Simulation summary

Task: estimate the mBJ result for trigonal MnCd₂S₃ (No. 156) (remark: not the ground state).
Answer: maximum atom-resolved spin moment 4.334 μB

Experimentally, CuCrO2 (R-3m) has an ordered moment of 2.8 μB (for Cr, give or take 0.2, the largest moment of an elliptical helix, at 5 K, by neutron diffraction, on a single crystal).
Task: estimate the PBE+U result for monoclinic copper(I) chromite (CuCrO₂) (No. 12).
Answer: maximum atom-resolved spin moment 2.773 μB

Q: What does RPBE give for monoclinic H₄MnO₂Br₂ (No. 12)?
A: The maximum atom-resolved spin moment is 4.428 μB.

Task: estimate the GGA-PBEsol result for trigonal InZn₁₅S₁₆ (No. 156) (remark: doubtful: the moment doesn't fit the electron count, so bands are partly filled on this k-mesh).
Answer: maximum atom-resolved spin moment 0.114 μB

Q: What does GGA-PBE give for the (110) facet of tetragonal NiMnO₂ (No. 123) (8.7 Å thick film) (remark: not the ground state)?
A: The maximum atom-resolved spin moment is 4.259 μB.

Q: What does HSE06 give for the (110) surface of Rb2NaCoF6 (Fm-3m) (6.1 Å film)?
A: The maximum atom-resolved spin moment is 3.291 μB.

Q: What does GGA-PBE give for Zn substituting for Al in SbNi2AlO6 (R3) (1 in 4)?
A: The maximum atom-resolved spin moment is 1.488 μB.

Q: What does LDA+U give for the (001) facet of rock-salt nickelous oxide (4.1 Å thick film) (remark: not the ground state)?
A: The maximum atom-resolved spin moment is 1.758 μB.

Q: What does PBE+D3(BJ) give for a nanosheet of rhombohedral GeCrTe₃ (No. 148) (1L)?
A: The maximum atom-resolved spin moment is 2.821 μB.

In experiments on H2NiO2 (P-3m1), the ordered moment is 2 μB (beta, brucite type, powder, for Ni, neutron diffraction).
Q: What does HSE03 give for trigonal H₂NiO₂ (No. 164)?
A: The maximum atom-resolved spin moment is 1.726 μB.

Task: estimate the GGA-PBEsol result for the point defect Cl_O (site 5 of 5) in monoclinic VNbO₅ (No. 9) (1 out of 20) (remark: doubtful).
Answer: maximum atom-resolved spin moment 0.451 μB

Task: estimate the GGA-PBEsol result for the point defect Si_Mg⁰ in antifluorite dimagnesium silicide (24-atom supercell).
Answer: maximum atom-resolved spin moment 0.000 μB

Task: estimate the GGA-PBE result for rhombohedral FeCr₃O₆ (No. 146).
Answer: maximum atom-resolved spin moment 3.796 μB

Q: What does GGA-PBEsol give for tetragonal cadmium selenochromite (CdCr₂Se₄) (No. 141)?
A: The maximum atom-resolved spin moment is 2.951 μB.

Task: estimate the GGA-PBE result for NaTiSi2O6 (C2/c).
Answer: maximum atom-resolved spin moment 0.837 μB

Task: estimate the revPBE result for a sheet of CrBr3.
Answer: maximum atom-resolved spin moment 2.787 μB

In experiments on BiFeO3 (R3c), the ordered moment is 3.8 μB (for Fe, approximate).
Q: What does LDA give for rhombohedral bismuth iron oxide?
A: The maximum atom-resolved spin moment is 3.860 μB.

Q: What does PBE+D3(BJ) give for a nanosheet of orthorhombic LaTbTe₆ (No. 38) (2L) (remark: not the ground state)?
A: The maximum atom-resolved spin moment is 5.852 μB.

Task: estimate the LDA result for a nanosheet of monoclinic chromium phosphorus tetrasulfide (CrPS₄) (No. 12) (1L).
Answer: maximum atom-resolved spin moment 2.897 μB

Task: estimate the HSE06 result for the point defect Se_Mn⁰ in monoclinic manganese monoselenide (MnSe) (No. 12) (36-atom supercell at +2% (112̄0) epitaxial strain).
Answer: maximum atom-resolved spin moment 4.412 μB

Q: What does HSE06 give for cubic MoOS (No. 216)?
A: The maximum atom-resolved spin moment is 1.885 μB.

In experiments on KMnF3 (Pm-3m), the ordered moment is 5 μB (perovskite, for Mn).
Q: What does r²SCAN give for cubic perovskite KMnF3 (Pm-3m)?
A: The maximum atom-resolved spin moment is 4.568 μB.

Task: estimate the GGA-PBEsol result for Cd substituting for Al in a sheet of AlS (1 in 18).
Answer: maximum atom-resolved spin moment 0.090 μB

Q: What does GGA-PBE give for the point defect Va_N⁰ (next to 3 Ti and 3 V) in trigonal VTiZrN₃ (No. 156) (24-atom supercell) (remark: doubtful)?
A: The maximum atom-resolved spin moment is 0.808 μB.